DFT results

Q: What does r2SCAN give for GdScF6 (Fm-3m)?
A: The cell volume per atom is 19.0 Å3/atom.

Q: What does r2SCAN+rVV10 give for Li2Te2O5 (C2/c)?
A: The cell volume per atom is 13.0 Å3/atom.
Measurements on Li2Te2O5 (P21/c) find a volume of 13.79 Å³/atom (diffraction).

Q: What does HSE06+D3 give for Cu2Hg2Se2IBr (P2_1)?
A: The cell volume per atom is 25.4 Å3/atom.

Task: estimate the PBE result for CeRu2Al5 (Immm).
Answer: cell volume per atom 17.7 Å3/atom

Task: estimate the r2SCAN result for CoPt2O6 (P-31m).
Answer: cell volume per atom 11.6 Å3/atom

Task: estimate the PBE result for DyRhSi (Pnma).
Answer: cell volume per atom 18.1 Å3/atom

Task: estimate the r2SCAN+D4 result for SbOSeCl7 (P1).
Answer: cell volume per atom 26.9 Å3/atom

Q: What does r2SCAN give for SrPd2Pb2 (I4/mmm)?
A: The cell volume per atom is 25.9 Å3/atom.

Q: What does r2SCAN give for B19 MoIr?
A: The cell volume per atom is 14.8 Å3/atom.
Experiment gives it a volume of 14.64 Å³/atom (diffraction).

Q: What does r2SCAN+rVV10 give for Cu2ZnGeTe4 (I-42m)?
A: The cell volume per atom is 26.8 Å3/atom.

Task: estimate the r2SCAN+U result for K2Fe3O2F7 (C2).
Answer: cell volume per atom 13.3 Å3/atom

Task: estimate the r2SCAN+D3 result for ZrI2 (P31m).
Answer: cell volume per atom 33.1 Å3/atom
In the lab, ZrI2 (P21/m) shows a volume of 31.61 Å³/atom (diffraction).

Q: What does PBE give for LiOsAlSi (F-43m)?
A: The cell volume per atom is 13.1 Å3/atom.

Task: estimate the r2SCAN+rVV10 result for MnNiSi (P-62m).
Answer: cell volume per atom 12.0 Å3/atom

Task: estimate the HSEsol result for rock-salt CdS.
Answer: cell volume per atom 19.6 Å3/atom
In the lab, CdS (F-43m) shows a volume of 24.81 Å³/atom (diffraction).

Q: What does HSE06 give for tetragonal CsN3 (I4/mcm)?
A: The cell volume per atom is 22.6 Å3/atom.

Task: estimate the PBE result for Ba2CuO2Cl (R-3m).
Answer: cell volume per atom 25.5 Å3/atom
Measurements on it find a volume of 24.99 Å³/atom (diffraction).

Task: estimate the r2SCAN result for Ba2Cu2MnO2Te2 (I4/mmm).
Answer: cell volume per atom 20.8 Å3/atom

Task: estimate the PBE result for TiFe2As (I4/mmm).
Answer: cell volume per atom 12.2 Å3/atom

Q: What does r2SCAN+rVV10 give for BaPt3ZnAl4 (Cmcm)?
A: The cell volume per atom is 18.9 Å3/atom.

Q: What does r2SCAN+rVV10 give for AgHgSbTe3 (Cc)?
A: The cell volume per atom is 34.2 Å3/atom.

Task: estimate the PBE result for Ir3Al3Ge4 (Im-3m).
Answer: cell volume per atom 16.9 Å3/atom

Q: What does r2SCAN give for Sc4ZnGa (P-6m2)?
A: The cell volume per atom is 20.4 Å3/atom.

Task: estimate the r2SCAN result for Li5EuPb2 (P4/mmm).
Answer: cell volume per atom 21.0 Å3/atom

Q: What does r2SCAN give for NaAgSe (P4/nmm)?
A: The cell volume per atom is 23.3 Å3/atom.

Task: estimate the r2SCAN result for AgGaSiTe4 (I-4).
Answer: cell volume per atom 31.9 Å3/atom

Q: What does r2SCAN give for TaGa4 (F-43m)?
A: The cell volume per atom is 17.6 Å3/atom.

Q: What does r2SCAN give for LiMn2GaN (P4/mmm)?
A: The cell volume per atom is 12.0 Å3/atom.

Task: estimate the r2SCAN result for KCuS (Pnma).
Answer: cell volume per atom 29.4 Å3/atom

Task: estimate the r2SCAN+D3 result for ZrI (R-3m).
Answer: cell volume per atom 29.3 Å3/atom

Q: What does r2SCAN give for GdAl3 (R-3m)?
A: The cell volume per atom is 19.6 Å3/atom.

Q: What does r2SCAN+rVV10 give for LuHBr2 (Immm)?
A: The cell volume per atom is 26.0 Å3/atom.